Simulation summary

formula, symmetry, system, method, remark, result, measured
orthorhombic In₄GaP₄As, "Imm2, orthorhombic", "(100)-oriented surface, 8.2 Å film", DFT-r2SCAN, -, calculated E_gap 1.42 eV, -
GeO2, C2/m, "(100) surface, 13.7 Å film", DFT (LDA), -, electron affinity χ 6.23 eV, -
tetragonal VWSi₄, "P4/mmm, tetragonal", "(101)-oriented surface, 8.8 Å film", DFT (LDA), -, vacuum work function 5.16 eV, -
CuBi, Pmma, "sheet, 2 layers", DFT (LDA), doubtful, DOS near EF (about ±0.2 eV) 0.270 states/eV per atom, -
orthorhombic La₄GaSn₃, "Pmm2, orthorhombic", -, DFT (LDA), -, DOS near EF (about ±0.4 eV) 0.824 states/eV per atom, -
tetragonal Rb₂PdH₂, "I4/mmm, tetragonal", -, DFT-HSE06, -, atomic volume 24.3 Å³ per atom, -
rhombohedral Ag₃CuO₂, "R3̄m, rhombohedral", "nitrogen replacing oxygen, 1 in 8", DFT-r2SCAN, -, a 6.912 Å; c 7.150 Å; mean dopant–nearest-neighbour distance 1.777 Å; change in average atomic volume -0.864 %, -
monoclinic Ga₂AlAs₃, "Cc, monoclinic", -, DFT-r2SCAN, -, atomic volume 22.8 Å³ per atom, -
NaCl-type SrO, -, "silver replacing strontium, 1 in 16", vdW-DF2, -, substitutional energy 5.81 eV, -
tetragonal La₄PdAg₃, "P4/mmm, tetragonal", "platinum replacing silver (14-fold site), 1 in 12", AM05, doubtful: it includes the strain energy of another functional's geometry, substitutional energy -1.66 eV, -
monoclinic CdMgZnS₃, "Pm, monoclinic", -, vdW-DF3-opt1, doubtful: it includes the strain energy of another functional's geometry, E_form -1.04 eV per atom, -
Rb2CdF4, I4/mmm, -, PBEsol+D3, -, hole eff. mass (directional harmonic avg.) 1.001 m₀; Hill shear modulus 20.25 GPa; E_VRH 53.10 GPa; elastic tensor component C11 89.82 GPa; elastic tensor component C12 21.94 GPa, -
Mg4Ta3TiN8, R-3m, "neutral Mg vacancy (site 1 of 2), 32-atom cell", DFT-r2SCAN, -, average outward displacement of the defect's nearest neighbors 0.101 Å; largest displacement magnitude among host-lattice atoms 0.108 Å, -
tetragonal SrHfO3, I4/mcm, -, LDA (VWN), -, calculated widest DOS gap near the Fermi level EF 3.986 eV; calculated energy gap between occupied and unoccupied states 3.986 eV, "SrHfO3 (cubic perovskite, Pm-3m): band gap = 6.1 eV"
triclinic RbCdGeAs₂, "P1̄, triclinic", -, DFT-HSE06, -, atomic volume 28.6 Å³ per atom, "volume = 27.30 Å³/atom (173 K, diffraction)"
tetragonal AgCu₂SnSe₄, "I4̄2m, tetragonal", "neutral tin vacancy defect, 32-atom cell", DFT-r2SCAN, -, DOS near EF (about ±0.4 eV) 0.623 states/eV per atom, -